Computed values

Mn2BaAs2 (I4/mmm), at the r2SCAN geometry | HSE06 | computed E_g^dir 1.33 eV
C15 Co2Zr | optB88-vdW | magnetic moment 0.00 μB per atom
D03 GaFe3 | PBE+D3 | mean atomic volume 11.6 A^3/atom [lab value: GaFe3 (Pm-3m): volume 12.67 Å³/atom (diffraction)]
rock salt CsF (Fm-3m) | AM05 | polycrystalline shear modulus G 9.80 GPa | orientation-averaged Young's modulus 25.6 GPa | ν (polycrystalline) 0.307 | elastic stiffness constant C11 39.2 GPa | elastic stiffness constant C12 13.6 GPa | elastic stiffness constant C13 13.6 GPa [lab value: shear modulus 9.61 GPa (NaCl structure, polycrystal, 298 K, Voigt-Reuss-Hill average of single-crystal constants, from single-crystal elastic constants), Young's modulus 25.41 GPa (NaCl structure, polycrystal, 298 K, Voigt-Reuss-Hill average of single-crystal constants, from single-crystal elastic constants), Poisson's ratio 0.323 (NaCl structure, polycrystal, 298 K, Voigt-Reuss-Hill average of single-crystal constants, from single-crystal elastic constants), C11 44.06 GPa (NaCl structure, single crystal, 298 K, adiabatic, ultrasonic), C12 12.45 GPa (300 K)]
α-MnMoO4 (C2/m) | r²SCAN+D3 (remark: D3 may have made this false) | mean atomic volume 14.0 A^3/atom [lab value: volume 14.23 Å³/atom (diffraction)]
Sn3Ce (Pm-3m) | optB86b-vdW | mean atomic volume 25.8 A^3/atom [lab value: volume 26.14 Å³/atom (diffraction)]
Li2WO6Te (P21/c) | HSE06 | computed bandgap 4.94 eV
kyawthuite (BiSbO4) (C2/c) | vdW-DF2 | enthalpy of formation -1.45 eV atom⁻¹
kagome Sn2Fe3 | B3LYP | enthalpy of formation 0.12 eV atom⁻¹
half-Heusler TiCoSb (F-43m) | r²SCAN+D4 | elastic stiffness constant C33 295 GPa | elastic stiffness constant C44 77.0 GPa | elastic stiffness constant C66 77.0 GPa
cubic perovskite SrGeO3 | BEEF-vdW | bulk elastic modulus 152 GPa [lab value: bulk modulus 203 GPa (powder, synchrotron X-ray diffraction at 22-55 GPa)]
In2ZnTe4 (I-4) | LDA | lattice parameter along the a axis 6.030 Å | unit-cell parameter c 12.155 Å [lab value: a = 6.122, c = 12.24 Å (defect chalcopyrite, 298 K)]